With DFT-HSE06, we obtain for zinc selenide (space group No. 136) a volume of 24.4 Å³/atom. Experimentally, ZnSe (F-43m) has a volume of 22.76 Å³/atom (diffraction). Calculations on chalcopyrite magnesium germanium arsenide (P = 4.5 GPa) with Hartree-Fock (remark: without LO-TO splitting) yield an ω_max(Γ) of 331 cm-1. Calculations on BaPtIrGe2 (space group No. 119) with DFT-r2SCAN yield a mean density of states in a window of roughly ±0.2 eV centred on EF of 0.379 states/eV per atom. Calculations on NbSi5C6 (space group No. 156) with AM05 yield a volume of 11.0 Å³/atom. Calculations on CaNi4S4O4 (space group C2/m) with DFT-PBEsol yield a ΔHf of -0.82 eV per atom. With rev-vdW-DF2, we obtain for Zr2GaP (space group Cmcm) (remark: doubtful: it includes the strain energy of another functional's geometry) a ΔHf of -1.06 eV per atom. With CAM-B3LYP, we obtain for 2H-silicon (+2% (11-20) biaxial strain) a theoretical smallest direct gap of 4.386 eV, a ΔE vs. the undeformed cell of 11.38 meV per atom and an average in-plane stress (tensile positive) of 4.569 GPa. When unstrained Si (Fd-3m) is measured, the smallest direct gap is 3.4 eV (298 K, at Γ). With PET-OMat-S+D3(BJ) (machine-learned potential), we obtain for Cs2MoOF5 (space group No. 107) (-2.4% (001) biaxial strain) a min. optical phonon freq. at Γ (imag. as negative) of 50.49 cm-1. With r²SCAN+D3(BJ), we obtain for 3R-WS2 (space group R3m) (at 1 GPa) (remark: without LO-TO splitting) an ω_max(Γ) of 440 cm-1. Experiment gives WS2 (P63/mmc) at ambient pressure a highest zone-centre phonon of 438.3 cm⁻¹ (powder, 300 K, infrared reflectance). Calculations on ZnRuGa (space group No. 63) with DFT-HSE06 yield a ΔHf of -0.27 eV per atom. Calculations on MgCd4S2Se3 (space group No. 160) with DFT-r2SCAN yield an a-axis lattice constant of 4.232 Å, a cell parameter along the c axis of 52.01 Å, a density ρ of 4.787 g/cm^3 and a mean nearest-neighbor separation of 2.572 Å. With DFT-PBEsol, we obtain for In3Ga2P4As (space group No. 44) (remark: without LO-TO splitting) an ω_max(Γ) of 344 cm-1. With DFT-r2SCAN, we obtain for PbSnSTe (space group C2/m) (remark: doubtful: the gap is so narrow that the bands may be inverted) a me* of 0.12 m₀. With DFT (LDA), we obtain for Cu3AgCl4 (space group No. 121) (+0.8% (001) biaxial strain) a ΔE vs. the undeformed cell of 0.186 meV per atom and an average in-plane stress (tensile positive) of 0.194 GPa. With DFT-HSE06, we obtain for Sc2O (space group No. 186) a mean density of states in a window of roughly ±0.2 eV centred on EF of 0.674 states/eV per atom. Calculations on Ba2AuTlO4 (space group No. 123) with rMGGAC yield a median optical transition energy of 6.405 eV. With DFT (LDA), we obtain for InPdF3 (space group Pm-3m) an ω_max(Γ) of the simulation cell of 512.8 cm-1. Calculations on CoRu3Pd4Si4 (space group No. 121) with BEEF-vdW yield a total magnetic moment per atom of 0.17 μB per atom. With DFT-PBEsol, we obtain for LaNiCuGa (space group No. 160) (+1.5% axial strain in the [1-100] direction) a min. optical phonon freq. at Γ (imag. as negative) of 84.77 cm-1. With r²SCAN+rVV10, we obtain for SnPbSeTe (space group No. 31) a ΔHf of -0.44 eV per atom. Calculations on Ta2Nb2CN3 (space group Amm2) with MACE-MPA-0 (machine-learned potential) (remark: without LO-TO splitting) yield an ω_max(Γ) of 575 cm-1. With CHGNet 0.3.0 (machine-learned potential), we obtain for Sc6NiRu2Ir3 (space group No. 12) (remark: without LO-TO splitting) an ω_max(Γ) of 181 cm-1. Calculations on Tl2Au2Se3S (space group No. 38) (+2.4% axial strain in the [010] direction) with revTPSS yield a mean density of states in a window of roughly ±0.2 eV centred on EF of 0.059 states/eV per atom. With SevenNet-0 (machine-learned potential), we obtain for Zr3Mn2Pd (space group No. 123) (remark: without LO-TO splitting) an ω_max(Γ) of 220 cm-1.